Calculated properties

Compound; Space group; Theory; Result; experiment
rock-salt GeS; Fm-3m; HSE06; "calculated minimum direct band gap 0.10 eV; calculated E_gap with SO coupling 0.08 eV; volumetric mass density 4.41 g/cc; E_compound − E_competing phases 178 meV/atom"; "GeS (Pnma): smallest direct gap = 1.59 eV (single crystal, 295 K, photoreflectance), band gap = 1.59 eV (single crystal, room-temperature absorption); GeS (amorphous): density = 3.31 g/cm³"
orthorhombic Ba₂Cd(BO₃)₂; Ccce, no. 68; r2SCAN0; cell volume per atom 16 Å^3/atom; -